Simulation summary

| Compound | Space group | Case | experiment | Theory | Remark | Calculated band gap [eV] |
|---|---|---|---|---|---|---|
| YSc2Al2N5 | C2/m | - | - | DFT-LDA | - | 0.53 |
| K4SeS4 | P-43m | - | - | HSE06@PBE | - | 1.80 |
| 2H-zinc monoselenide | - | (10-10) surface, 6.9 Å thick | bulk ZnSe (wurtzite, P63mc): band gap = 2.8 eV (0 K, direct) | GGA-PBEsol | - | 1.85 |
| antifluorite sodium monosulfide | - | - | - | PBE+D3 | - | 2.58 |
| Cs2ZrF6 | P-3m1 | - | - | HSE06@PBE | - | 9.77 |
| Ga3As2Sb | I-4m2, tetragonal | (100) surface, 8.4 Å thick | - | GGA-PBE | - | 0.67 |
| In2AlAs3 | P3m1, trigonal | - | - | GGA-PBE | - | 0.00 |
| 2H-WSSe | P63mc | sheet, 3 layers | WSSe (P3m1): optical gap = 1.9 eV (film, 1 layer, 0 K, photoluminescence) | PBE+D3(BJ) | - | 0.37 |
| GePb2SiC3Sn | P1, triclinic | - | - | DFT-LDA | - | 0.19 |
| ScGaAlInO6 | R3, rhombohedral | - | - | GW (G0W0@PBE) | - | 5.11 |
| NaMo3S3 | P63/m | - | - | DFT-LDA | - | 0.00 |
| BaFe2S4 | I4/m, tetragonal | (100) surface, 10.9 Å thick | - | r2SCAN+rVV10 | doubtful | 0.00 |